First-principles data

r²SCAN predicts that Ag3Po2 [P2_1/m] has a modulus of elasticity in shear of 9 GPa and a tensile modulus of 24 GPa.
r²SCAN predicts that a (021)-oriented surface of NiPt2Si3 [Pnma] (no spin) has a work function of 4.87 eV.
GGA-PBEsol predicts that a (101)-oriented surface of BaNi2P4 [Cccm] (no spin) has a work function of 3.94 eV.
r2SCAN+rVV10 predicts that RbLi2Bi2SbTe3Se3 [C2/m] has a V/N of 31.7 A^3/atom.
HSE06+D3 predicts that hexagonal CdSe has a V/N of 27.7 A^3/atom. When CdSe (P63mc) is measured, the volume is 28.05 Å³/atom (diffraction).
r2SCAN+rVV10 predicts that Er2RhSi3 [Fmmm] has a formation energy from the elements of -0.99 eV atom⁻¹.
HSE predicts that perovskite KTaO3 has a computed band gap E_g of 3.59 eV. In the lab, it shows a band gap of 3.6 eV (n-type).
r²SCAN gives Fe4GaTe [P-62m] a formation energy from the elements of 0.05 eV atom⁻¹.
r²SCAN predicts that TiRu2O6 [Cmmm] has a magnetic moment per atom of 0.00 μB per atom.
r2SCAN+rVV10 predicts that LiTiO(AsO4) [P2_1/c] has a formation energy from the elements of -2.36 eV atom⁻¹.
r2SCAN+rVV10 gives BiGeTe3 [C2/m] a crystallographic density D_x of 6.39 g cm⁻³, an energy relative to the most stable decomposition products of -26 meV per atom and an E_coh of 3.01 eV atom⁻¹.
r²SCAN gives a (010)-oriented surface of Fe3Co7 [Cmmm] (slab: large) an energy of oxygen adsorption with the regularized-restored SCAN (r²SCAN) functional of -0.44 eV.
DFT-LDA predicts that a (20-21)-oriented surface of CoIr2 [P6_3/mmc] has a work function of 5.59 eV.
r²SCAN predicts that PaNi5 [F-43m] has a formation energy from the elements of -0.34 eV atom⁻¹.
r²SCAN gives ZnBeS2 [Pca21] an electron effective mass for density of states calculations of 0.52 m₀, a density of states effective mass of holes m_dh of 1.48 m₀, a smallest splitting between the lowest and next conduction bands near the conduction band minimum of 0.08 eV, an electron effective mass in the lightest direction of 0.35 m₀, an electron effective mass in the heaviest direction of 1.13 m₀ and an absolute CBM offset between spin channels of 0.00 eV.
r²SCAN gives Sm18Si4As17 [R-3m] a bulk elastic modulus of 79 GPa.